TiHfSi2 (Pmc21), on the lattice of TiNbSi2 / r²SCAN / bulk resistivity at room temperature: 17 μΩ-cm
rhombohedral Y3Sc4N7 (R3m, #160) / r²SCAN / lowest zone-center optical phonon frequency (negative if imaginary): 79.03 cm-1
hexagonal CuPdLa2Ge2 (P-6m2, #187), +1.6% [1-100] uniaxial strain / MS-PBEl / density of electronic states g(E) within roughly 0.2 eV on either side of the Fermi level: 0.576 states/eV per atom
triclinic Cd5ZnS4Te2 (P1, #1) / WC (remark: doubtful: it includes the strain energy of another functional's geometry) / formation energy: -0.5 eV per atom
trigonal AlGa2NAs2 (P3m1, #156) / DFT-LDA / density of electronic states g(E) within roughly 0.2 eV on either side of the Fermi level: 0.096 states/eV per atom
orthorhombic AlInPSb (P222_1, #17) / GGA-PBEsol / formation energy: -0.2 eV per atom
Mg2SnPbS2Se2 (Cm), +1% uniaxial strain along [001] / HSE / computed direct gap Eg,dir: 1.949 eV
tetragonal PdPt3Y4 (P4/mmm, #123) / GGA-PBEsol / formation energy: -1.1 eV per atom
zinc-blende HgSe (F-43m, #216), -1% biaxial strain parallel to (110) / PET-OMat-S (machine-learned potential) (remark: without LO-TO splitting) / highest optical phonon frequency at Γ: 119 cm-1; vs measured: unstrained HgSe (F-43m): highest zone-centre phonon 133 cm⁻¹ (90 K, Raman scattering)
tetragonal Ga5P2As2Sb (I-4m2, #119) / r²SCAN / formation energy: -0.4 eV per atom
rhombohedral CuSr (R-3m, #166), -3% [0001] uniaxial strain / GGA-PBEsol (remark: without LO-TO splitting) / highest optical phonon frequency at Γ: 183 cm-1
cubic InPtMg (F-43m, #216) / optPBE-vdW / formation energy: -0.6 eV per atom
orthorhombic SnSrS3 (Pnma, #62), lattice parameters set to CaSnS3 values / r²SCAN / average distance from each atom to its closest neighbor: 2.596 angstrom / mean distance between the strontium site and the 6 closest atoms: 2.971 angstrom
tetragonal ZrSr2Ba4O8 (I4/mmm, #139) / rigid-ion Morse (force field) / bulk elastic modulus: 60 GPa
monoclinic GaAl3P2Sb2 (C2, #5) / GGA-PBEsol (remark: doubtful) / mean clamped-ion dielectric constant: 11.34 / isotropically averaged refractive index n(λ → ∞): 3.368
tetragonal AlZn2AgS4 (I-42m, #121) / r2SCAN+D3(BJ) / formation energy: -1.0 eV per atom
tetragonal ordered Mg0.2Zn0.8O (I4/mmm, #139) / optB88-vdW / computed direct gap Eg,dir: 2.567 eV; vs measured: Mg0.2Zn0.8O (alloy, Fm-3m): smallest direct gap 4.73 eV (film, abstract says band gap)
B20 CoSi (P213) / GFN1-xTB (tight binding) / mean atomic volume: 11 Å³ per atom
monoclinic SnZnO3 (C2/m, #12) / r²SCAN / electron band mass: 0.22 mₑ
MoPAs (Cmc21), -1.5% biaxial strain in the (001) plane / GGA-PBEsol / mean atomic volume: 15 Å³ per atom
rhombohedral ordered MgSe0.5Te0.5 (R-3m, #166), at 4 GPa / r²SCAN / mean atomic volume: 22 Å³ per atom
tetragonal ZnCd2Mg2Se5 (I-4m2, #119) / DFT-LDA / mean atomic volume: 25 Å³ per atom
orthorhombic NiY2Mg (Cmmm, #65) / WC / density of electronic states g(E) within roughly 0.4 eV on either side of the Fermi level: 0.809 states/eV per atom
VNi5 (C2/m), +1% uniaxial strain along [001] / r²SCAN / mean atomic volume: 11 Å³ per atom